With DFT-PBEsol, we obtain for stannite-type Cu2CdSiTe4 a compression modulus of 56 GPa.
Calculations on PtPdNi2 in Cmmm with DFT-r2SCAN yield a lattice constant a of 5.408 Å, a lattice constant b of 7.160 Å, a length of lattice vector c of 2.695 Å, a crystal density of 13.33 g/cm³, a mean NN distance of 2.617 Å and a Ni–neighbour distance averaged over the 12 closest atoms of 2.645 Å.
With DFT-PBEsol, we obtain for cubic perovskite barium tin oxide a maximum zone-centre phonon frequency ω_max of the modelled cell of 743.3 cm^-1.
With PET-MAD-S 1.6 (machine-learned potential), we obtain for NaLi2F3 in No. 139 (remark: without LO-TO splitting) a top zone-centre optical mode of 534 cm^-1.
Calculations on Ir2RhCo2 in No. 63 with PET-OMat-S (machine-learned potential) yield a compression modulus of 223 GPa.
Calculations on TaW2Mo in No. 44 with DFT-r2SCAN (remark: doubtful: differences from other cells or methods may come from unequal k-meshes, smearings or other settings; without LO-TO splitting) yield a top zone-centre optical mode of 250 cm^-1.
Calculations on Ga4PNSb2 in No. 38 with PET-OMat-S (machine-learned potential) yield a formation energy of -0.02 eV atom⁻¹.
Calculations on GeSi4C5 in No. 160 with DFT-r2SCAN yield a lowest optical phonon frequency at Γ (imaginary shown as negative) of 138.1 cm^-1, an average lattice thermal conductivity at room temperature of 216.6 W/m-K, an in-plane (⊥ c) lattice thermal conductivity at room temperature of 268.4 W/m-K and an average lattice thermal conductivity of the isotopically pure crystal at room temperature of 278.9 W/m-K.
With DD-r2SCANH, we obtain for BeO in F-43m (+3% biaxial strain in the (001) plane) a calculated minimum direct energy gap of 10.89 eV. Experimentally, unstrained BeO (wurtzite, P63mc) has a band gap of 10.6 eV.
Calculations on La3YO4F4 in No. 107 with SCAN+rVV10 yield a harmonic mean of the directional hole effective masses of 2.513 m_e and an energy relative to the composition-weighted average of YOF and LaOF in their P4/nmm forms of 16.23 meV atom⁻¹.
Calculations on InAl2N3 in P3m1 (+1.5% biaxial strain in the (10-10) plane) with AK13 yield an average high-frequency dielectric constant of 4.947 and a n_avg (long-wavelength limit, mean over directions) of 2.224.
With OFR2, we obtain for BaSrCaFeO5 in Imm2 (remark: doubtful: the k-mesh, or the interpolation on it, may be too coarse) a magnetic moment of 0.31 μ_B/atom.
Calculations on Na2HgBr3Cl in No. 38 with PET-OMAD-S+D3(BJ) (machine-learned potential) yield a compression modulus of 19 GPa.
With DFT-PBEsol, we obtain for Nb2W2CN3 in No. 6 a θD from the mean sound velocity of 676.5 K.
Calculations on chalcopyrite BeGeAs2 with DFT-r2SCAN (remark: without LO-TO splitting) yield a top zone-centre optical mode of 543 cm^-1.
With DFT-r2SCAN, we obtain for MgZnSn2As4 in No. 7 (cell parameters taken from MgZnGe2As4) a lowest optical phonon frequency at Γ (imaginary shown as negative) of 32.97 cm^-1.